Computed values

## rock-salt BaS
PBEsol results
atomic volume: 31.7 Å³ per atom
experimental value: volume = 32.58 Å³/atom (diffraction)

## AlH3 (R-3c), at p = 20 GPa
PBE results
atomic volume: 6.2 Å³ per atom
experimental value: AlH3 (Pnnm) at ambient pressure: volume = 9.52 Å³/atom (293 K, diffraction)

## KYTe2 (R-3m)
PET-OMAD-S (machine-learned potential) results
atomic volume: 34.2 Å³ per atom

## alpha-GeTe (R3m), (0001) plane strained biaxially by -1.6%
MACE-MPA-0 (machine-learned potential) results
atomic volume: 28.3 Å³ per atom
experimental value: unstrained GeTe (Fm-3m): volume = 26.81 Å³/atom (diffraction)

## B2 ZrRu, at p = 8 GPa
r²SCAN results
atomic volume: 16.7 Å³ per atom
experimental value: ZrRu (Pm-3m) at ambient pressure: volume = 17.21 Å³/atom (diffraction)

## In2PAs (R-3m)
r²SCAN results
atomic volume: 21.8 Å³ per atom

## CaZn2P2 (P-3m1)
LDA results
atomic volume: 18.0 Å³ per atom
experimental value: volume = 19.31 Å³/atom (diffraction)

## MgZnO2 (P-6m2), (0001) plane strained biaxially by -1%
optB88-vdW results
atomic volume: 11.4 Å³ per atom

## β-Li3Sb
LDA results
atomic volume: 16.2 Å³ per atom
experimental value: volume = 17.75 Å³/atom (diffraction)

## ReC2 (P63/mmc)
r²SCAN results
atomic volume: 9.7 Å³ per atom

## InAlPAs (P3m1), (0001) plane strained biaxially by -0.75%
GFN1-xTB (tight binding) results
atomic volume: 23.5 Å³ per atom

## Rh3Ag (P4/mmm)
r²SCAN results
atomic volume: 14.6 Å³ per atom

## LiBeAs (P4/nmm)
LDA results
atomic volume: 13.6 Å³ per atom
experimental value: volume = 14.57 Å³/atom (diffraction)

## BaBi3 (Pm-3m)
optB88-vdW results
atomic volume: 35.6 Å³ per atom

## TiMo (Cmme)
PBEsol results
atomic volume: 15.8 Å³ per atom

## Mg3As2 (C2/m)
LDA results
atomic volume: 20.3 Å³ per atom
experimental value: Mg3As2 (Pn-3m): volume = 22.70 Å³/atom (diffraction)